DFT results

crystal  symmetry  case  measured  theory  remark  static dielectric constant ε$_0$
Mg$_2$ZnO$_3$  I4/mmm, tetragonal  +1.5% biaxial (001) strain at constant perpendicular cell length  -  PBEsol  -  15.9
CSi$_2$O$_6$  C2, monoclinic  -  -  PBEsol  -  5.6
orthorhombic SiS$_2$  -  +1.6% (001) biaxial strain  -  PBE+D3(BJ)  -  5.3
GaAlP$_2$  P3m1, trigonal  uniaxial [11$\bar{2}$0] strain of -3%, laterally clamped  -  r2SCAN  -  10.2
Ga$_6$P$_5$As  P3m1, trigonal  -  -  r2SCAN  -  11.4
wurtzite AlAs  -  +3% (0001) biaxial strain  unstrained AlAs (F-43m): static permittivity = 10.06 (300 K, derived from the measured refractive index)  PBE  doubtful  12.2
MgZnO$_2$  P3m1, trigonal  -1% (10$\bar{1}$0) biaxial strain  -  r2SCAN  -  15.0
AlSb  F$\bar{4}$3m, cubic  -  static permittivity = 11 (zincblende)  PBE  doubtful  13.4
ZrSn$_3$C$_4$  P$\bar{4}$3m, cubic  +0.5% strain applied along the [001] axis  -  PBEsol  -  16.2
LaCl$_3$  P6$_3$/m, hexagonal  keeping the LaBr$_3$ lattice  unstrained LaCl3 (hexagonal, P63/m): static permittivity = 8.45 (single crystal, in the basal plane, 293 K, IR reststrahlen reflection fit)  PBE  doubtful  16.7
Sc2InN3  P-3m1  -1% uniaxial strain along [0001]  -  r2SCAN  -  40.3
ScAl$_3$O$_6$  R$\bar{3}$, rhombohedral  -  -  PBEsol  -  12.3
Al$_5$P$_4$As  I$\bar{4}$, tetragonal  -1% (001) biaxial strain  -  PBEsol  -  10.7
rutile TiO$_2$  -  uniaxial [001] strain of -2.4%, laterally clamped  unstrained TiO2 (rutile, P42/mnm): static permittivity = 104 (ceramic, microwave frequency)  PBE+D3(BJ)-ATM  -  231.0
KSr$_2$AsI$_2$  P$\bar{6}$m2, hexagonal  -  -  PBEsol  doubtful  10.1
RbScF$_4$  P4/mbm, tetragonal  keeping the RbAlF$_4$ lattice  -  PBE  -  8.6
YScAlN$_3$  P3m1, trigonal  -  -  r2SCAN  -  38.8
CdAl2HfO6  P-3m1  +3% biaxial strain in the (0001) plane  -  PBE  -  17.9
LiBiO$_3$  R$\bar{3}$, rhombohedral  -  -  PBEsol  -  14.2
HfZrO$_4$  P$\bar{4}$m2, tetragonal  -1.5% (100) biaxial strain  Hf0.5Zr0.5O2 (alloy): static permittivity = 61 (10 nm film, 1 kHz, zero bias, oxygen-deficient (0.1 s ozone dose), mixed orthorhombic/tetragonal, small-signal capacitance)  PBEsol  -  59.0
Ga$_2$AlN$_3$  R3, rhombohedral  -  -  PBE  -  10.1
B2 RbCl  -  +3.6% strain applied along the [110] axis  unstrained RbCl (Fm-3m): static permittivity = 4.92 (298 K)  PBEsol  -  8.6
ZnSnO$_3$  R3c, rhombohedral  -  -  PBE  doubtful  17.6
B$_5$P$_3$As$_2$  R3m, rhombohedral  +3% strain applied along the [0001] axis  -  PBEsol  -  9.8
ZrNCl  R$\bar{3}$m, rhombohedral  -  -  PBE+D3(BJ)  -  12.3
CdCl$_2$  R$\bar{3}$m, rhombohedral  +2% biaxial (0001) strain at constant perpendicular cell length  -  r2SCAN+D3(BJ)-ATM  -  6.5
ScGaAl$_2$O$_6$  P$\bar{3}$m1, trigonal  keeping the ScInAl$_2$O$_6$ lattice  -  PBE  -  19.2
N-phase NaNbO$_3$  -  -  NaNbO3 (perovskite, Pbcm): static permittivity = 350  PBEsol  -  52.5
AlInN$_2$  P3m1, trigonal  -  -  r2SCAN  -  10.1
3C-SiC  -  +3% (110) biaxial strain  unstrained SiC (3C, F-43m): static permittivity = 10  PBEsol  -  10.7
ReO3-type ScF$_3$  -  -  -  PBE  -  8.4
tetragonal perovskite PbTiO$_3$  -  +1.6% strain applied along the [001] axis  unstrained PbTiO3 (tetragonal perovskite, P4mm): static permittivity = 200 (298 K)  PBE  -  31.1